Calculated properties

Calculations on ordered ZnS$_{0.5}$Se$_{0.5}$ (R3m, rhombohedral) with r2SCAN+D4 yield a mean electronic relative permittivity of 5.872, a long-wavelength refractive index (mean over directions) of 2.423 and a birefringence (extraordinary less ordinary index) of 0.009.
Calculations on ordered Mg$_{0.5}$Zn$_{0.5}$O (Cm, monoclinic) (-3% [100] uniaxial strain, lateral dimensions fixed) with GLLB-SC yield a computed smallest direct gap of 4.335 eV. Experimentally, Mg0.5Zn0.5O (alloy, P63mc) has a band gap of 4.5 eV (film).
Calculations on half-Heusler LiZnAs (F-43m) with GGA-PBEsol yield a shear modulus (Hill average) of 44.00 GPa, a Young's modulus (Hill average) of 106.2 GPa, an elastic constant C11 of 110.0 GPa, an elastic constant C12 of 35.59 GPa and an elastic constant C44 of 49.19 GPa.
With GGA-PBE, we obtain for TaTi$_3$Si$_4$ (Pmmm, orthorhombic) (in the unit cell of ZrTi$_3$Si$_4$) a density of states within about 0.2 eV of the Fermi level of 0.616 states/eV per atom.
Calculations on rutile TiO$_2$ (P4$_2$/mnm, tetragonal) ((001)-plane biaxial strain: +1.2%) with SevenNet-0 (machine-learned potential) yield a volume of 10.9 Å³/atom. In experiments on unstrained TiO2 (P42/mnm), the volume is 10.39 Å³/atom (diffraction).
Calculations on ordered In$_{0.5}$Al$_{0.5}$N (P3m1, trigonal) (+1% axial strain in the [0001] direction) with PET-MAD-S 1.6 (machine-learned potential) yield an energy relative to the unstrained cell of 1.213 meV/atom and a uniaxial stress, positive in tension of 3.059 GPa.
With GGA-PBE, we obtain for Au (Fm-3m) (at 6 GPa) a density of states within about 0.2 eV of the Fermi level of 0.267 states/eV per atom and a mean Fermi velocity of 14.06 10⁵ m/s.
With PBE+D3(BJ), we obtain for SrSbSe$_2$F (P4/nmm, tetragonal) ((001)-plane biaxial strain: -1.2%) an energy relative to the unstrained cell of 2.770 meV/atom and a mean in-plane stress, positive in tension of -1.525 GPa.
With vdW-DF-C09, we obtain for RuO$_4$ (C2/c, monoclinic) (at 4 GPa) a volume of 12.4 Å³/atom.
Calculations on Ni$_5$Ge$_3$ (C2/c, monoclinic) (-3% (100) biaxial strain, out-of-plane dimension fixed) with GGA-PBEsol yield a mean distance to the nearest neighbour of 2.315 Å, a shortest distance from Ge to its first shell of neighbours of 2.280 Å and a longest distance from Ge to its first shell of neighbours of 2.606 Å.
With LAK, we obtain for HfW2Si6 (C222) (remark: doubtful: the average over energy may be far from the value at the Fermi level itself, and can even change the other way) a density of states within about 0.2 eV of the Fermi level of 0.208 states/eV per atom.
Calculations on MgIn$_2$GeO$_6$ (P$\bar{6}$m2, hexagonal) (at 2 GPa) with HSE06@PBE yield a computed band gap of 1.54 eV.
With DFT-LDA, we obtain for wurtzite ZnSe (P6$_3$mc, hexagonal) ((0001)-plane biaxial strain: -0.75%) a hole mass (harmonic mean over directions) of 0.235 m_e. As measured, unstrained ZnSe (zincblende, F-43m) has a hole mass of 0.6 m_e.
With PET-OMat-S (machine-learned potential), we obtain for fluorite-type PtGa$_2$ (Fm$\bar{3}$m, cubic) an energy of formation of -0.57 eV/atom.
With GGA-PBE, we obtain for ordered Ge$_{0.5}$Sn$_{2.5}$N$_4$ (I$\bar{4}$, tetragonal) an elastic constant C33 of 132.0 GPa, an elastic constant C44 of 76.09 GPa, a Poisson's ratio (Hill average) of 0.279 and a Vickers hardness (empirical estimate) of 7.013 GPa.
Calculations on Cd$_3$Hg$_2$Zn$_2$Te$_7$ (R3m, rhombohedral) ((0001)-plane biaxial strain: +1.5%) with GGA-PBE yield an energy relative to the unstrained cell of 2.947 meV/atom and a mean in-plane stress, positive in tension of 0.972 GPa.
Calculations on ReO3-type WO$_3$ with vdW-DF-C09 yield a volume of 13.9 Å³/atom. When WO3 (P21/c) is measured, the volume is 13.22 Å³/atom (diffraction).
Calculations on NiSi (Pmmn, orthorhombic) (at 12 GPa) with GGA-PBEsol yield a density of states within about 0.2 eV of the Fermi level of 0.252 states/eV per atom and a mean Fermi velocity of 5.847 10⁵ m/s.
Calculations on H$_4$CoO$_2$Cl$_2$ (C2/m, monoclinic) with HSE03 yield a computed band gap of 4.14 eV.
Calculations on Ca$_2$NF (P$\bar{3}$m1, trigonal) with GGA-PBE yield a volume of 16.0 Å³/atom.
Calculations on CsKBrI (P4mm) with PET-OMAD-S (machine-learned potential) yield a lowest optical phonon at the zone centre (negative if imaginary) of 28.44 cm⁻¹.
Calculations on CsCdCl3 (R3m) (on the lattice of CsGeCl3) with DFT-LDA yield a bulk modulus of 42 GPa.
Calculations on beta-MgPd$_3$ with GGA-PBE yield a density of states within about 0.2 eV of the Fermi level of 0.976 states/eV per atom and a mean Fermi velocity of 3.591 10⁵ m/s.
Calculations on NiCo$_2$Si$_2$ (P3m1, trigonal) with MACE-MPA-0 (machine-learned potential) yield an energy of formation of -0.39 eV/atom.
Calculations on a sheet of W$_3$S$_5$Se with GGA-PBEsol yield a mean electron mass of 0.32 m_e.
With rev-vdW-DF2, we obtain for Li$_5$PS$_4$Cl$_2$ (Amm2, orthorhombic) (+1.5% [010] uniaxial strain, lateral dimensions fixed) a computed smallest direct gap of 2.667 eV.
With HSE06 hybrid DFT, we obtain for CdZnSeTe (P3m1, trigonal) ((11$\bar{2}$0)-plane biaxial strain: +1.5%) a computed band gap of 1.39 eV.
Calculations on In$_3$GaN$_3$As (P3m1, trigonal) ((11$\bar{2}$0)-plane biaxial strain: +2%) with r2SCAN meta-GGA yield an energy relative to the unstrained cell of 7.278 meV/atom and a mean in-plane stress, positive in tension of 3.152 GPa.
With GGA-PBEsol, we obtain for Nd2S3 (P-3m1) a volume of 23.6 Å³/atom.
With GGA-PBEsol, we obtain for BaSrHfTiO$_6$ (F$\bar{4}$3m, cubic) (remark: doubtful) a hole mass (harmonic mean over directions) of 1.171 m_e.
With DFT-LDA, we obtain for TiMg (R$\bar{3}$m, rhombohedral) a computed band gap of 0.00 eV.
With MACE-MPA-0 (machine-learned potential), we obtain for MoNi$_2$Sn (Fm$\bar{3}$m, cubic) a lowest optical phonon at the zone centre (negative if imaginary) of 114.2 cm⁻¹.